Simulation summary

[DFT-HSE06] Cd7 Sn1 [Fm-3m], at the lattice parameters of Ag7Sn: frequency of the lowest Γ-point optical mode (negative values denote imaginary frequencies) = 69.51 1/cm
[DFT-PBEsol] ordered Ba0.8Sr0.2Te [I4/mmm]: ΔH_f = -1.77 eV per atom
[SevenNet-l3i5 (machine-learned potential)] AlGa2NAs2 [Imm2] (remark: without LO-TO splitting): highest phonon wavenumber at q = 0 (without LO–TO splitting) = 474 1/cm
[BEEF-vdW] Sc3CoNiPt [I4/mmm]: volume per atom = 16.6 Å3/atom
[DFT (LDA)] RbKLi2Se2 [P4mm]: C13 = 19.71 GPa, C33 = 42.00 GPa, C44 = 12.03 GPa, VRH Poisson's ratio = 0.264, longitudinal acoustic velocity (polycrystalline average) = 3.780 km s⁻¹, transverse sound velocity v_t of the polycrystalline aggregate = 2.141 km s⁻¹
[DFT-r2SCAN] Au1 Ta1 [Cmme]: volume per atom = 17.6 Å3/atom
[DFT-r2SCAN] Mg3 O8 Sb2 [R-3m]: mass per unit volume = 4.758 g/cc, average distance from each atom to its closest neighbor = 1.931 Å, unit-cell edge length a = 6.138 Å, c lattice constant = 14.26 Å, avg. NN distance at the Sb site (4 neighbors) = 1.886 Å
[DFT-PBEsol] Ag1 Pt1 Y2 [P4/mmm]: frequency of the lowest Γ-point optical mode (negative values denote imaginary frequencies) = 72.74 1/cm, ρ_ph(300 K) in the ab plane = 22.14 μΩ-cm, phonon-limited resistivity along the c axis at 300 K = 23.99 μΩ-cm, λ = 0.593, mean free path of electrons at 300 K = 4.572 nm
[DFT-PBEsol] ordered Ga0.2Al0.8N [Imm2], +0.5% strain applied along the [100] axis: frequency of the lowest Γ-point optical mode (negative values denote imaginary frequencies) = 155.8 1/cm, κ_l,avg (300 K) = 102.1 W/mK, orientation-averaged phonon thermal conductivity at 300 K for isotopically pure material = 105.3 W/mK
[DFT-PBEsol] Be4 Cd2 S3 Se3 [P3m1]: ΔH_f = -0.74 eV per atom
[SG4] Pt2 Ta1 [Cmcm]: volume per atom = 15.8 Å3/atom; vs experimental value: volume 15.90 Å³/atom (diffraction)
[DFT-HSE06] CoSb3 [Im-3], at 0.5 GPa: theoretical E_gap = 0.69 eV; vs experimental value: CoSb3 (skutterudite, Im-3) at ambient pressure: band gap 0.03 eV (ultraviolet photoemission spectroscopy)
[DFT-PBEsol] AgScMnCl6 [P312]: volume per atom = 22.7 Å3/atom
[N12] B1 aluminium nitride: ΔH_f = -1.16 eV per atom; vs experimental value: AlN (P63mc): formation enthalpy -76.1 kcal/mol (298 K, dissociation pressure)
[PET-OMat-S (machine-learned potential)] Ag1 Al4 [I4/mmm] (remark: without LO-TO splitting): highest phonon wavenumber at q = 0 (without LO–TO splitting) = 299 1/cm
[DFT-PBEsol] MgCd2Zn5Te8 [P3m1] (remark: without LO-TO splitting): highest phonon wavenumber at q = 0 (without LO–TO splitting) = 283 1/cm
[DFT-PBEsol] Cl3 In1 K1 [R3], +1% biaxial strain in (0001), no Poisson relaxation: energy difference ΔE with respect to the unstrained lattice = 0.920 meV/atom, direction-averaged in-plane stress σ_ip (positive for tension) = 0.466 GPa
[rev-vdW-DF2] titanium monoaluminide (TiAl) [P4/mmm] (remark: doubtful: it includes the strain energy of another functional's geometry): ΔH_f = -0.11 eV per atom; vs experimental value: TiAl (L10 (γ), P4/mmm): formation enthalpy -75.3 kJ/mol, or -0.39 eV/atom (298 K)
[PET-MAD-S 1.6 (machine-learned potential)] Ag1 Cs1 Po1 [P4/nmm]: bulk modulus B = 19 GPa
[DFT-PBEsol] Ca1 In1 Mg1 Zn3 [I4/mmm]: max. Γ phonon freq. (computed cell) = 212.4 1/cm
[DFT-r2SCAN] B2 N1 P1 [Pmc21], biaxial ε_∥ = -3.6%, (100) plane: unit-cell edge length a = 2.917 Å, unit-cell parameter b = 4.849 Å, c lattice constant = 4.611 Å, mass per unit volume = 3.391 g/cc, average distance from each atom to its closest neighbor = 1.668 Å, shortest B–neighbor distance in the first coordination shell = 1.561 Å
[HSE06+D3(BJ)] Br6 F3 Lu2 Y1 [C2/m]: Voigt–Reuss–Hill shear modulus = 17.57 GPa, Young's modulus (Voigt–Reuss–Hill average) = 43.45 GPa, max. Γ phonon freq. (computed cell) = 523.2 1/cm, formation energy referenced to the Immm phases of YFBr2 and LuFBr2 = 0.060 meV/atom, VRH Poisson's ratio = 0.236
[PET-MAD-S 1.6 (machine-learned potential)] Ba2 Mg1 P2 [Cmc21]: frequency of the lowest Γ-point optical mode (negative values denote imaginary frequencies) = 62.25 1/cm, κ_l,avg (300 K) = 2.582 W/mK, orientation-averaged phonon thermal conductivity at 300 K for isotopically pure material = 2.607 W/mK
[PET-OMat-S+D3(BJ) (machine-learned potential)] O6 Se1 Sr3 [R-3]: Voigt–Reuss–Hill shear modulus = 36.22 GPa, Young's modulus (Voigt–Reuss–Hill average) = 97.77 GPa, C11 = 180.7 GPa, C12 = 81.74 GPa, C13 = 68.52 GPa, C33 = 178.5 GPa
[PET-OMat-S (machine-learned potential)] In2 N3 Sc1 [Imm2]: Voigt–Reuss–Hill shear modulus = 48.35 GPa, Young's modulus (Voigt–Reuss–Hill average) = 128.3 GPa, VRH Poisson's ratio = 0.327, longitudinal acoustic velocity (polycrystalline average) = 5.790 km s⁻¹, transverse sound velocity v_t of the polycrystalline aggregate = 2.936 km s⁻¹, elastic Debye temperature θ_D = 391.9 K
[DFT (LDA)] Si2 V2 W1 [P4/mbm] (remark: doubtful: the average over energy may be far from the value at the Fermi level itself, and can even change the other way): average DOS within approximately ±0.2 eV of the Fermi level = 0.834 states/eV per atom
[SevenNet-0 (machine-learned potential)] Ca4SOF4 [C2/m]: ΔH_f = -3.28 eV per atom
[PET-MAD-S 1.6 (machine-learned potential)] Ba1 Mg1 Te2 [R-3m]: C44 = 24.38 GPa, VRH Poisson's ratio = 0.291, longitudinal acoustic velocity (polycrystalline average) = 3.639 km s⁻¹, transverse sound velocity v_t of the polycrystalline aggregate = 1.975 km s⁻¹, elastic Debye temperature θ_D = 202.6 K
[DFT-HSE06] Cd1 Mg2 S4 Zn1 [P-4m2] (remark: doubtful: it includes the strain energy of another functional's geometry): ΔH_f = -1.22 eV per atom
[MS2] chalcopyrite silver aluminium diselenide: theoretical E_gap = 1.66 eV; vs experimental value: band gap 2.55 eV (chalcopyrite)
[DFT (LDA)] lithium tetrathiophosphate (Li3PS4) [I-42m], at the lattice parameters of Li3PSe4 (remark: without LO-TO splitting): highest phonon wavenumber at q = 0 (without LO–TO splitting) = 505 1/cm
[DFT-r2SCAN] ordered AlP0.5Sb0.5 [R3m], biaxial ε_∥ = -3%, (10-10) plane: energy difference ΔE with respect to the unstrained lattice = 20.73 meV/atom, direction-averaged in-plane stress σ_ip (positive for tension) = -4.588 GPa